PET-OMat-S+D3(BJ) (machine-learned potential) predicts that a neutral Zn vacancy (site 3 of 3) in Mg4CdZn3O8 (Pm) (32-atom cell, from the pure elements) has a defect formation energy of 5.92 eV.
PBEsol+D3(BJ) gives a (112̄0)-oriented surface of CdS₂Te₃Zn₄ (R3m) (film thickness 4.2 Å) a valence band maximum below the vacuum level of 5.71 eV.
DFT (PBEsol) predicts that Mn₄O₈Sn (C2/m) (remark: not the ground state) has a maximum local spin moment of 3.397 Bohr magnetons.
DFT (PBEsol) gives a (001)-oriented surface of O₄SbSc (P2₁/c) (film thickness 13.2 Å) an electron affinity (EA) of 4.82 eV.
When bulk S3Sc2 (Fddd) is measured, the band gap is 2.78 eV. GLLB-SC gives a 2D form of S₃Sc₂ (P3̄m1) (1 monolayer) a theoretical Eg of 3.70 eV.
hybrid DFT (HSE06) gives a neutral N vacancy (site 2 of 6) in In2GaAl3N6 (Pm) (24-atom cell, from the pure elements) (remark: doubtful: it includes the strain energy of another functional's geometry) a defect formation energy of 3.47 eV.
DFT (r2SCAN) gives a (100)-oriented surface of Mo₃Ta (C2/m) (film thickness 6.3 Å) a density of states within about 0.2 eV of the Fermi energy of 0.918 states/eV per atom.
HSEsol predicts that Se substituting for Cl in YH2Cl (P6/mmm) (25% Se) (remark: doubtful: the moment doesn't fit the electron count, so bands are partly filled on this k-mesh) has a theoretical largest gap near EF of 0.951 eV, a theoretical energy gap between occupied and unoccupied states of 0.000 eV, a total spin moment ms of the cell of 0.778 Bohr magnetons and a maximum local spin moment of 0.408 Bohr magnetons.
DFT (r2SCAN) gives AlBa₈Ga₃Ir₄ (R3m) a density ρ of 5.815 g/cm^3, a nearest-neighbor distance averaged over all atoms of 2.935 Å, an a-axis lattice constant of 8.815 Å, a lattice constant c of 26.78 Å, an average distance from Al to its 3 nearest neighbors of 2.522 Å and an average distance from Ga to its 3 nearest neighbors of 2.552 Å.
DFT (r2SCAN) gives AgMg₂Y₃ (P4/mmm) a density of states within about 0.2 eV of the Fermi energy of 0.894 states/eV per atom.
r2SCAN+D3(BJ)-ATM gives a 2D form of O₄PtSn an electron affinity (EA) of 5.17 eV.
hybrid DFT (HSE06) gives a neutral Vac_Ru center in AsMgRu (P6̄2m) (relative to the pure elements, supercell of 54 atoms) (remark: doubtful: it includes the strain energy of another functional's geometry) a defect formation energy of 1.49 eV.
DFT (PBEsol) predicts that a (001)-oriented surface of Co₇Ti₂ (Fmmm) (film thickness 11.6 Å) has a magnetization M of 0.86 μB/atom.
HISS predicts that a (110)-oriented surface of Ga₃Rh₂Ru (P4/mmm) (film thickness 8.5 Å) has a theoretical Eg of 0.00 eV.
DFT (r2SCAN) gives vanadium on the cadmium site (next to 4 Te) in Cd₃Hg₂Se₂Te₃ (Cm) (substitution level 1/9) (remark: doubtful: the moment doesn't fit the electron count, so bands are partly filled on this k-mesh) a total spin moment ms of the cell of 2.75 Bohr magnetons and a maximum local spin moment of 2.494 Bohr magnetons.
PET-OMat-S+D3(BJ) (machine-learned potential) predicts that Ba₄Bi₄GeSn (Cm) has an incompressibility of 30 GPa.
DFT (LDA) gives Cl₆IrMgRb (P312) (remark: doubtful: it includes the strain energy of another functional's geometry) a formation energy from the elements of -1.49 eV per atom.
DFT (r2SCAN) gives a (010)-oriented surface of CuSr₂ (Pnma) (film thickness 6.4 Å) a nearest-neighbor distance averaged over all atoms of 2.889 Å, a slab thickness d between the centres of the outermost atoms of 4.425 Å and a minimum interatomic distance of 2.411 Å.
r2SCAN+D3(BJ) gives the (100) surface of In3P2As (C2) (12.6 Å film) a theoretical lowest direct band-gap energy E_dir of 1.286 eV.
PBEsol+DMFT predicts that a (100)-oriented surface of BaCoMnP₂ (I4̄m2) (film thickness 5.7 Å) has a largest lasting magnetic moment of any d shell in the paramagnetic regime of 3.258 Bohr magnetons and a largest instantaneous d-shell moment m_inst of 3.456 Bohr magnetons.
rev-vdW-DF2 predicts that N₅Nb₃V₂ (Cm) has a density of states within about 0.4 eV of the Fermi energy of 0.218 states/eV per atom.
DFT (r2SCAN) predicts that Cl₃Pb (Fm3̄m) has a volume per atom of 38.7 Å³/atom.
DFT (PBEsol) gives InN₄Sc₂Y (Imma) (remark: doubtful) an average high-frequency dielectric constant of 10.28 and a long-wavelength refractive index n∞ averaged over polarisation directions of 3.205.
TM predicts that Zr2CrTi2Mn (Cmcm) (remark: doubtful: it includes the strain energy of another functional's geometry) has a ΔH_mix relative to Zr₂CrMn₃ (P63/mmc) and Zr₂CrTi₃ (P63/mmc) of -42.21 meV per atom.
DFT (PBEsol) gives a neutral Rh_Ru center in Ba₂Ge₂RhRu (P4̄m2) (supercell size: 24 atoms) a mean outward relaxation of the nearest neighbours around the defect of 0.030 Å and a largest displacement of a host atom of 0.032 Å.
HISS predicts that a neutral Vac_Br center in a sheet of BrH₃O (supercell size: 35 atoms) (remark: doubtful) has an electron affinity (EA) of 2.75 eV.
In experiments on undoped BiTaO4 (P-1), the band gap is 2.77 eV (powder, UV-visible diffuse reflectance). hybrid DFT (HSE06) predicts that Gd substituting for Ta (site 1 of 2) in BiTaO4 (P-1) (1 in 4) has a theoretical largest gap near EF of 2.125 eV, a theoretical energy gap between occupied and unoccupied states of 1.984 eV, a total spin moment ms of the cell of 7 Bohr magnetons and a maximum local spin moment of 6.904 Bohr magnetons.
PET-OMat-S (machine-learned potential) predicts that Co₄FePd₄Pt (Pmm2) has an incompressibility of 147 GPa.
DFT (r2SCAN) gives a (110)-oriented surface of AlCoIrTi (P4mm) (film thickness 4.3 Å) a γ_surf of 1.97 J/m^2.
DFT (LDA) predicts that AlGaSSe₂ (Cc) has a theoretical largest gap near EF of 1.992 eV and a theoretical energy gap between occupied and unoccupied states of 1.992 eV.
hybrid DFT (HSE06) gives a Br_S center in CdCs₂S₂ (Ibam) (substitution level 1/12) (remark: doubtful: the result may have an error that comes from the set-up or the analysis) an average distance from the dopant site to its 2 nearest neighbors of 3.420 Å.
DFT (r2SCAN) predicts that Ca3ZnIn4N4 (I4mm) (remark: doubtful) has a density of states within about 0.4 eV of the Fermi energy of 0.101 states/eV per atom.